1. Sc3RhGa3Si2 [P31m], point defect La_Sc, substitution level 1/9: PBEsol N(E) within ~0.4 eV of EF 0.348 states/eV per atom
2. distorted perovskite SrHfS3(100), film thickness 7.0 Å: HISS+SOC theoretical E_gap 3.34 eV
3. BaPb3O4 [Pm]: HSE06+D3 theoretical E_gap 2.91 eV
4. cubic SrTiO3 [Pm-3m], point defect Si_O, substitution level 1/24: r2SCAN+rVV10 substitutional energy 12.01 eV
5. Ta2MoPd(110) [P4/mmm], film thickness 4.6 Å: HSEsol theoretical E_gap 0.00 eV
6. NiAl5 [I4/mcm], neutral point defect Vac_Ni, 48-atom cell, Ni-rich growth conditions: SevenNet-l3i5 (machine-learned potential) ΔEf 2.49 eV
7. Cs2PdH2 [I4/mmm]: revPBE0 theoretical width of the largest electronic gap close to EF 2.760 eV, theoretical HOMO-LUMO energy gap ΔEHL 2.760 eV
8. BaHfN2 [P4/nmm], point defect Si_N (6-fold site), substitution level 1/16: r2SCAN M_tot per cell 1 μB, largest on-site spin moment 0.334 μB
9. zircon-type ScVO4 [I41/amd], point defect Li_Sc, substitution level 1/6: HSE06 (remark: doubtful) M_tot per cell 2 μB
10. trirutile MgBi2O6: HSE06 theoretical width of the largest electronic gap close to EF 1.707 eV, theoretical HOMO-LUMO energy gap ΔEHL 1.213 eV [experimental value: band gap = 1.8 eV (powder, optical band gap)]
11. SrRuO3 [R-3c]: HSEsol largest on-site spin moment 1.268 μB [experimental value: SrRuO3 (Pnma): ordered moment = 1.4 μB (for Ru, neutron powder diffraction)]
12. LiTl2FeF6 [Fm-3m], neutral point defect Vac_Tl, 40-atom supercell: LDA (remark: doubtful) M_tot per cell 19.05 μB
13. NbW(010) [Cmmm], film thickness 4.5 Å: PBEsol specific surface energy 2.93 J m-2
14. Au2AgCuIn2 [P-4m2], neutral point defect Cu_i, 24-atom supercell: PBEsol N(E) within ~0.4 eV of EF 0.342 states/eV per atom
15. Na2ThP2 [P-3m1]: PBEsol lowest Γ-point phonon frequency excluding acoustic modes (imaginary reported as negative) 124.7 cm^-1
16. HfTiS3Se [Cm], point defect P_S (site 6 of 6), substitution level 1/18: r2SCAN+D3(BJ) substitutional energy 2.50 eV
17. SrMgZn2F8 [Cmmm], point defect Ga_Zn, substitution level 1/8: HSE06 (remark: doubtful: it includes the strain energy of another functional's geometry) substitutional energy 1.97 eV
18. Cs3K3As2 [R-3m]: r2SCAN formation energy -0.27 eV/atom
19. MgAgCu2(100) [I-4m2], film thickness 9.6 Å: r2SCAN+D4 theoretical E_gap 0.00 eV
20. ZnIn2GeO6 [C2/m], neutral point defect Vac_Zn, 40-site supercell, all Δμ = 0 relative to the elemental phases: LDA (remark: doubtful: it includes the strain energy of another functional's geometry) ΔEf 5.25 eV
21. Ca2AlGaO5 [P1]: HSE06 (remark: doubtful: it includes the strain energy of another functional's geometry) Ca2Ga2O5–Ca2Al2O5 mixing energy (Ima2 endmembers as reference) 1.366 meV atom⁻¹
22. Mg2RhAu [P4/mmm], neutral Mg-on-Rh antisite, 32-atom cell: PBEsol N(E) within ~0.4 eV of EF 0.309 states/eV per atom
23. MgHf2Ir3(101) [P4/mmm], film thickness 9.0 Å: LDA N(E) within ~0.2 eV of EF 0.528 states/eV per atom
24. AuCrTe2(11-20) [R-3m], film thickness 3.9 Å: r2SCAN total magnetic moment per atom 0.75 μB/atom